crystal; space group; system; functional; volume per atom [A^3/atom]; observed
Cs2Rb2BeAsP; R3m; -; BEEF-vdW; 42; -
magnesium lanthanum nickel silicide (MgLaNiSi2); I-4m2; -; HSE06; 18; -
hafnium niobium oxide (HfNbO4); I4_1md; -; HSE06; 12; -
intermetallic Cr5Cu; Cmmm; -; r2SCAN; 11; -
Zr4Si4Se3S; I4mm; -; PET-OMAD-S (machine-learned potential); 18; -
rhodium platinum silicide (RhPtSi); F-43m; -; revTPSS; 15; -
ordered Ga0.5Al0.5P; P-4m2; -1.6% biaxial strain in the (110) plane; PBEsol; 20; -
BiSb3In4O12; Pm; -; PBEsol; 13; -
Au2Ag8InSb; C2/m; at 2.5 GPa; PBEsol; 17; -
Pb2SnZnS4; Pm; -; optB88-vdW; 28; -
silicon disulfide (SiS2); P3_221; at 3 GPa; HSE06; 20; SiS2 (I-42d) at ambient pressure: volume = 21.34 Å³/atom (diffraction)
Y5Si2O12; C2/m; -; r2SCAN; 12; -
P4Te3; R-3m; -; LDA; 22; -
magnesium selenide (MgSe); P4_2/mnm; +1.6% biaxial strain in the (100) plane; r2SCAN; 27; -
Zn2SnSiAs4; I-42m; at 0.5 GPa; HISS; 23; -
zirconium diselenide (ZrSe2); R-3m; -; rev-vdW-DF2; 26; -